{"compound": "GdNi3B", "space_group": "Pm-3m", "method": "MACE-MPA-0 (machine-learned potential)", "E_form [eV/atom]": -0.38}
{"compound": "CdS", "space_group": "#186", "method": "PBE", "calculated smallest valence-to-conduction band gap at the same k-point [eV]": 1.054, "measured": "CdS (zincblende, F-43m): band gap = 2.4 eV (300 K, direct)"}
{"compound": "rocksalt InP", "space_group": "#225", "method": "PBEsol", "mean density of states in a window of roughly ±0.2 eV centred on EF [states/eV per atom]": 0.525, "⟨vF⟩ [10⁵ m/s]": 7.485}
{"compound": "In2GaP2As", "space_group": "#156", "method": "LDA", "calculated band gap Eg [eV]": 0.38}
{"compound": "TiWO4", "space_group": "#65", "method": "PBE", "cell parameter a [Å]": 6.686, "unit-cell parameter b [Å]": 6.926, "c lattice constant [Å]": 2.874, "ρ [g/cm³]": 7.378, "avg. NN distance rNN [Å]": 1.991, "distance from oxygen to the closest atom in its first coordination shell [Å]": 1.972}
{"compound": "WSSe", "system": "isolated sheet, both in-plane lattice constants changed by +1.5%", "method": "PBE0@PBE", "calculated smallest valence-to-conduction band gap at the same k-point [eV]": 2.769}
{"compound": "Ga3ScO6", "space_group": "#146", "method": "GFN1-xTB (tight binding)", "C44 [GPa]": 34.32, "Poisson's ratio (Voigt–Reuss–Hill average)": 0.344, "longitudinal acoustic velocity (polycrystalline average) [km s⁻¹]": 5.675, "polycrystalline transverse sound velocity [km s⁻¹]": 2.768, "Debye temperature ΘD from the average sound velocity [K]": 428.6}
{"compound": "InGaAlP3", "space_group": "Cm", "system": "at 4 GPa", "method": "r2SCAN", "mean atomic volume [A^3/atom]": 21.2}
{"compound": "ZnBeS2", "space_group": "#160", "method": "HSE06+D3(BJ)", "calculated smallest valence-to-conduction band gap at the same k-point [eV]": 4.580}
{"compound": "clinoenstatite-type MgGeO3", "method": "rigid-ion Morse (force field)", "mean atomic volume [A^3/atom]": 11.6, "measured": "volume = 10.88 Å³/atom (293 K, diffraction)"}
{"compound": "TiSn3S5Se3", "space_group": "P3m1", "system": "-1.2% uniaxial strain along [1-100]", "method": "PBE+D3(BJ)", "remark": "doubtful: the cells may differ in a second way, such as a distortion that only some of them made, so their differences needn't come from the stated change", "avg. NN distance rNN [Å]": 2.559}
{"compound": "TiO2", "space_group": "#60", "system": "at the lattice parameters of SnO2", "method": "LDA", "remark": "doubtful", "conduction-band effective mass [m_e]": 2.22, "measured": "unstrained TiO2 (anatase, I41/amd): electron mass = 1 m_e (approximate)"}
{"compound": "Sn2KAsBr2", "space_group": "#187", "system": "[0001], [11-20] shear strain component = +2.4%", "method": "PBEsol", "total energy per atom referenced to zero strain [meV/atom]": 1.003, "σ_shear [GPa]": 0.451}
{"compound": "Ni3AgCu2Bi2", "space_group": "Pmm2", "method": "PET-OMat-S (machine-learned potential)", "remark": "without LO-TO splitting", "top zone-centre optical mode [cm^-1]": 220}
{"compound": "Ga4N3Sb", "space_group": "P3m1", "system": "at 2 GPa", "method": "r2SCAN", "mean density of states in a window of roughly ±0.2 eV centred on EF [states/eV per atom]": 0.128}
{"compound": "SnGe3S2Se2", "space_group": "#6", "system": "(001) biaxial strain, ε = +0.8%", "method": "rVV10", "mean atomic volume [A^3/atom]": 24.8}
{"compound": "Sn8CuAu", "space_group": "#21", "method": "MACE-MPA-0 (machine-learned potential)", "lowest optical phonon frequency at Γ (imaginary shown as negative) [cm^-1]": 19.42}
{"compound": "GeZrCSn", "space_group": "#156", "method": "LDA", "mean density of states in a window of roughly ±0.2 eV centred on EF [states/eV per atom]": 0.616}
{"compound": "Ni3PtFe3", "space_group": "#160", "system": "(0001) in-plane biaxial strain of +2.4%, no out-of-plane cell relaxation", "method": "PET-OMat-S (machine-learned potential)", "total energy per atom referenced to zero strain [meV/atom]": 17.42, "avg. in-plane stress (+ = tension) [GPa]": 8.990}
{"compound": "NiAs-type NiTe", "space_group": "#194", "system": "[0001] axis strained uniaxially by -1%", "method": "PBEsol", "mean atomic volume [A^3/atom]": 17.6, "measured": "unstrained NiTe (P63/mmc): volume = 18.15 Å³/atom (diffraction)"}
{"compound": "GaCe3", "space_group": "#221", "system": "at a pressure of 1.5 GPa", "method": "MACE-MPA-0 (machine-learned potential)", "mean atomic volume [A^3/atom]": 24.5}
{"compound": "LaNaCs2Cl6", "space_group": "#225", "system": "at the lattice parameters of Cs2NaInCl6", "method": "PBEsol", "static relative permittivity": 9.9}
{"compound": "Al2Ir", "space_group": "#123", "system": "[110] axis strained uniaxially by +0.5%", "method": "MACE-MPA-0 (machine-learned potential)", "lowest optical phonon frequency at Γ (imaginary shown as negative) [cm^-1]": 160.8}
{"compound": "trigonal Ti2C", "space_group": "#166", "system": "(10-10) biaxial strain, ε = -1%", "method": "PBEsol", "mean atomic volume [A^3/atom]": 12.7}